Calculated properties

formula; space group; system; functional; remark; result; measured
AgHf; No. 129; crystal structure from r2SCAN; r2SCAN+SOC + Boltzmann transport with a constant relaxation time; "the same calculation in r2SCAN missed its lab check on Hall coefficients for a constant mean free path; a component's sign depends on the scattering that is assumed"; "ordinary Hall coefficient for B ∥ a and ω_cτ ≪ 1 at 295 K (R_H < 0 for electrons) -0.324 ×10⁻¹⁰ m³/C; R_H (ordinary, B → 0, B ∥ c, T = 295 K, negative if electron-like) 1.30 ×10⁻¹⁰ m³/C; direction-averaged ordinary low-field Hall coefficient R_H at 295 K (negative for electrons) 0.218 ×10⁻¹⁰ m³/C"; -
amorphous InGaZnO_x (In/Ga/Zn molar ratio 1/3/6); -; "O atom (neighbours Ga at 1.85 Å (which has 4 O), Zn at 2.01 Å (4 O), Zn at 2.04 Å (3 O), Zn at 2.29 Å (4 O); 3.11 Å from the defect) at an O vacancy (charge 0; the missing O was bonded to 1 In and 2 Zn; nearest metals Zn at 1.6 Å, Zn at 1.7 Å, In at 1.9 Å, Zn at 3.0 Å and Zn at 3.0 Å), 1 eV smearing, energy calibration from the experimental ZnO peak position"; r2SCAN with a full core hole; "such values missed their lab check; a learned potential made the glass"; "oxygen K-edge XAS onset (0.25 Mb cross-section threshold) 532.02 eV; O K-edge XAS centroid (528–548 eV) 538.60 eV; O K-edge XANES peak energy (peak 1 of 3) 534.5 eV; O K-edge XAS peak position (peak 2 of 3) 536.2 eV; E_peak (O K-edge absorption, peak 3 of 3) 544.1 eV"; -
tetragonal P42/nmc ZrO2; -; ε_xx = ε_yy = -3% referred to the polar phase's (101) plane, this phase's own lowest-energy orientation; r2SCAN+rVV10; not checked against measurements; computed band-gap energy 4.62 eV; -
reactant complex of the gas-phase reaction Hf(CH3O)3Cp + Si(OH)(CH3)(OSiH3)2 → Hf(OSi(CH3)(OSiH3)2)(CH3O)2Cp + CH3OH; -; "singlet; second reactant: a molecular model of a silanol beside a methyl; surface modeled: a low-k organosilicate"; ωB97X-D3(BJ); -; "Hf-O internuclear distance for the bond broken in going from reactants to products 2.03 Å; Hf-O MBO (bond broken on reaction) 0.83; H-O internuclear distance for the bond broken in going from reactants to products 0.98 Å; H-O MBO (bond broken on reaction) 0.83; distance between the Hf and O atoms that become bonded in the reaction 2.35 Å; hafnium-oxygen bond order from Mayer analysis for the bond that the reaction forms 0.38"; -
the reaction CH2NCH2* → CH2NCH* + H* on Si-terminated tetragonal MoSi2(112); -; -; harmonic transition-state theory on rev-vdW-DF2; this method missed its lab check on barriers; "log10(k_1/s⁻¹), forward step, T = 200 °C 2.5; log10(k_1/s⁻¹), forward step, T = 300 °C 4.3; log10(k_1/s⁻¹), forward step, T = 400 °C 5.7; log10 of the backward rate constant in site⁻¹ s⁻¹ at 300 °C and unit coverages 6.0"; -
non-crystalline InGaZnO4; -; "O atom (bonded to 1 In and 2 Ga; 3.42 Å from the defect) at an O vacancy (charge +2; the missing O was bonded to 1 In, 2 Ga and 1 Zn; nearest metals Ga at 2.2 Å, Ga at 2.2 Å, In at 2.3 Å, Zn at 2.7 Å and In at 3.3 Å)"; LAK on r2SCAN geometries; "such values missed their lab check; a learned potential made the glass"; oxygen-17 quadrupolar coupling C_Q 5.65 MHz; -
reaction Me-amd* → CH3CNCH3* + CH3N* on Al/Sc-terminated Al3Sc(111); -; Me-amd: N,N'-dimethylacetamidinate; harmonic transition-state theory on optB88-vdW//rev-vdW-DF2; the same calculation in rev-vdW-DF2 missed its lab check on barriers; "log10(k_1/s⁻¹), forward step, T = 200 °C 9.4; log10(k_1/s⁻¹), forward step, T = 300 °C 9.9; log10(k_1/s⁻¹), forward step, T = 400 °C 10.4; log10 of the backward rate constant in site⁻¹ s⁻¹ at 300 °C and unit coverages 0.8"; -
gas-phase dissociation SiCl(OMe)2⁺ → Si(OMe)2⁺ + Cl; -; -; ωB97M-V//ωB97X-D3(BJ); not checked against measurements; 0 K dissociation energy 4.64 eV; -
amorphous MoO3 with 4.1 OH per nm² (a model of molybdenum's native oxide); -; "reaction [C4H9S]* + Hf(NMe2)4 → NMe2* + [C4H9S]Hf(NMe2)3 (Hf(NMe2)4 = tetrakis(dimethylamido)hafnium) at a full inhibitor layer of butanethiol (bound by BuSH + OH* → C4H9S* + H2O; 4.1 per nm²), less one molecule per cell,, 1.46 nm² cell"; rev-vdW-DF2//r2SCAN+rVV10; "not checked against measurements; one patch of a glass that a learned potential made"; energy of the separated products relative to the separated reactants 0.81 eV; -
SnCuLa; No. 194; -; r2SCAN; -; "unit cell dimension a 4.557 Å; lattice constant c 8.405 Å"; a = 4.583, c = 8.173 Å (powder and single-crystal XRD)
Mo(C6H6)2* → Mo(C6H6)* + C6H6* on Mo(110) with 1.1 C6H6/nm² preadsorbed; -; supercell area of 1.75 nm²; harmonic transition-state theory on optB88-vdW//rev-vdW-DF2; "the same calculation in rev-vdW-DF2 missed its lab check on clean surfaces' barriers; the barrier may be too high, as the path starts above the reactants' lowest state; a lower path, on which other bonds change too, may exist; the path may rise further; any barrier to entering the layer is left out; only an estimate, as no saddle converged; may be too fast, as any rise to the separated fragments isn't counted"; log10 of the reactive sticking coefficient at 300 °C, neglecting site blocking by the layer -2.6; -
HfOF + F⁻ channel of DEA to gaseous HfOF2; -; -; B2GP-PLYP-D3(BJ)//ωB97X-D3(BJ); not checked against measurements; thermochemical threshold at 0 K 2.92 eV; -
Si–N bond cleavage by F⁻ in the silicon nitride cluster model Si(OH)F2-NHSiH3 in aqueous solution; -; extra explicit waters: 3, etchant: 1 M, mechanism: associative; LC-ωPBE-D3(BJ)/SMD//B3LYP-D4; "this method missed its lab check; ωB97M-V's Si-N barriers are far below those from measured etch rates"; "maximum Gibbs energy rise from the reactants or any on- or off-path minimum to a later transition state at 25 °C 55.8 kJ/mol; log10 of the Eyring rate constant per bond (s⁻¹) at 25 °C and 1 M etchant 3.0"; -
amorphous InGaZnO_x (In/Ga/Zn molar ratio 5/1/6); -; "H atom (neighbours Zn at 1.64 Å (which has 4 O), In at 1.93 Å (5 O); nearest O at 2.60 and 2.65 Å) at an O vacancy holding one H (charge +1; as H on metal; the missing O was bonded to 1 In and 3 Zn; nearest metals Zn at 1.8 Å, In at 2.1 Å, Zn at 2.4 Å, Zn at 2.4 Å and In at 3.6 Å)"; HSE06 on r2SCAN geometries; "such values missed their lab check, which had only other elements; a learned potential made the glass"; "C_Q(²H) 0.054 MHz; quadrupolar asymmetry parameter η_Q 0.55"; -
SiH2OC(CH3)(CHC(CH3)(O)) adsorbed on Ni/Si-terminated NiSi(111); -; -; rev-vdW-DF2; -; "shortest C-Si distance (adsorbate C, surface Si) 1.95 Å; shortest O-Si distance (adsorbate O, surface Si) 1.76 Å; shortest O-Ni distance (adsorbate O, surface Ni) 2.09 Å; shortest Si-Ni distance (adsorbate Si, surface Ni) 2.28 Å; longest C-C bond length in the adsorbate 1.57 Å; longest C–O bond in the adsorbed species 1.51 Å"; -
W; Im-3m; free-standing 0.67 nm thick (110) film, 3 atomic layers, with 7 O atoms/nm² adsorbed in an ordered layer on the top face; RPBE on rescaled r2SCAN geometries; -; density of states at the Fermi energy per conductor atom 0.804 states/(eV atom); -
the gas-phase oxidative addition Ru(acac)2(CO) + NH3 → RuH(acac)2(NH2)(CO); -; acac: acetylacetonate; ωB97X-D3(BJ); "a species has a lower, rearranged form; the path may end in a higher isomer of the product"; "entropy change of the reaction at 298 K and 1 bar -162.4 J/(mol K); ΣZPE(products) − ΣZPE(reactants) 4.4 kJ/mol"; -
Si44N62H26 supercell representing amorphous SiN:H with 20 at% H; -; one H2O molecule, at the minimum-energy site of one simulation cell, centre 2.12 Å from the closest atom of the guest-free glass, closest contact H···N = 1.88 Å; r2SCAN+rVV10; "not checked against measurements; the glass is a bond-switching model; for the intact gas, which may also react with the glass"; "gas insertion energy E_ins (w.r.t. the free gas, negative for binding) -0.43 eV; ZPE term in the dissolution energy 0.10 eV"; -
cleavage of nitrogen from surface-bound CCN, with C2 and N both staying adsorbed, on Al3Ti(110) terminated by aluminum; -; -; rev-vdW-DF2; this method missed its lab check; E_TS − E_IS, with the adsorbed reactant as initial state 1.47 eV; -
saddle-point configuration for an inward H hop at the Cu(111) surface; -; the most weakly bound atom of an adsorbed layer of 9.9 H atoms/nm² (5 per cell), with the others left on the surface, between its most stable site up to 2.15 Å deep and that 2.15 to 4.3 Å deep; rev-vdW-DF2; -; "h_H above the clean-surface top atomic plane -2.15 Å; nearest-neighbor H–Cu distance 1.60 Å; d(H–H) to the nearest other atom of the adlayer 3.45 Å; atoms-in-molecules (AIM) charge of hydrogen -0.23 e"; -
gaseous FeO2; -; name: iron dioxide; ωB97M-V//ωB97X-D3(BJ); "not checked against measurements; a ground state's spin is unsure; spin-contaminated"; negative-ion vertical detachment energy 3.23 eV; -
amorphous HfO2 with 6.7 OH per nm²; -; "reaction O-[C3H9Si]* + Hf(MeCp)2Me(OMe) → O-Hf(MeCp)2(OMe)* + [C3H9Si]Me (Hf(MeCp)2Me(OMe) = methoxo(methyl)bis(methylcyclopentadienyl)hafnium) at a full inhibitor layer of (dimethylamino)trimethylsilane (bound by SiMe3(NMe2) + H* → SiC3H9* + C2H7N; 2.5 per nm²), 1.19 nm² cell, gas at 10 Pa"; transition-state theory on ωB97M-V//r2SCAN+rVV10; "not checked against measurements; a higher saddle may lie on the way; a spectator ligand has slipped on or left its metal; an unconfirmed saddle; one patch of a glass that a learned potential made; with estimated vibrations"; common logarithm of the forward reaction rate coefficient (per second, from the adsorbed state) at 250 °C -25.3; -
bare Ru(0001); -; "surface Ru atom (bonded to 9 Ru, and to 2 C of the adsorbate; 0.2 Å above the adsorbate-free surface's top heavy atom) beside reacted tricarbonyl(1,3-cyclohexadiene)ruthenium (split into C8H8O2Ru (on Ru) and CO (on Ru)), coverage 0.99 per nm²"; r2SCAN on r2SCAN+rVV10 geometries; other products may be lower; "ground-state q_Bader(Ru) 0.17 e; Bader charge of Ru with the core hole (hole charge included) -0.14 e"; -
Si:Al (Fd-3m, [Al] = 7.7×10²⁰ cm⁻³, 1.56% of Si sites); -; without spin-orbit coupling, periodic arrangement of neutral dopant atoms, undoped bulk r2SCAN cell dimensions; HSE06 on r2SCAN geometries; not checked against measurements; "band velocity renormalization v/v_undoped at the Fermi surface (corrected for Brillouin-zone folding) 0.99; band-unfolding weight on the Fermi surface 87 %; projection of the band onto Al atoms at the Fermi surface 4.2 %; contribution of the replaced host atom to the band at the Fermi surface before doping 1.6 %"; -